Calculated properties

hybrid DFT (HSE06) predicts that Au1 Ti2 V1 in Ama2, no. 40 (remark: doubtful: the average over energy may be far from the value at the Fermi level itself, and can even change the other way) has a density of states within about 0.2 eV of the Fermi level of 0.602 states/eV per atom.

r²SCAN+SOC gives Ag1 Cu1 Mg1 Zr1 in F-43m, no. 216 (at the lattice parameters of MgZrAuAg) a density of states within about 0.2 eV of the Fermi level of 0.494 states/eV per atom and a mean Fermi velocity of 4.822 10⁵ m/s.

PBEsol+SOC predicts that ordered Mg0.75Cd0.25 in Fm-3m, no. 225 has a density of states within about 0.2 eV of the Fermi level of 0.382 states/eV per atom.

hybrid DFT (HSE06) predicts that zirconium(IV) carbide in P6/mmm, no. 191 (at the lattice parameters of ZrO) has a density of states within about 0.2 eV of the Fermi level of 0.560 states/eV per atom.

HLE17 gives Ba1 Ge1 Ir1 in P4/nmm, no. 129 a density of states within about 0.2 eV of the Fermi level of 0.775 states/eV per atom.

optB86b-vdW gives Sn1 V1 Zr1 in P4/nmm, no. 129 a density of states within about 0.2 eV of the Fermi level of 0.550 states/eV per atom.

MS2 gives Ga3 Pt1 Rh2 Sc3 in P-62m, no. 189 a density of states within about 0.2 eV of the Fermi level of 0.664 states/eV per atom.

DFT-PBEsol predicts that L10 CoPt in P4/mmm (+1% uniaxial strain along [001]) has a density of states within about 0.2 eV of the Fermi level of 1.076 states/eV per atom, a mean Fermi velocity of 4.005 10⁵ m/s, a spin polarisation near the Fermi level of -61.53 %, a largest spin moment on one atom of 1.869 μB, an energy relative to the unstrained cell of 0.971 meV/atom and a uniaxial stress, positive in tension of 2.379 GPa. In the lab, CoPt (P4/mmm) shows an ordered moment of 1.7 μB (for Co, on a powder).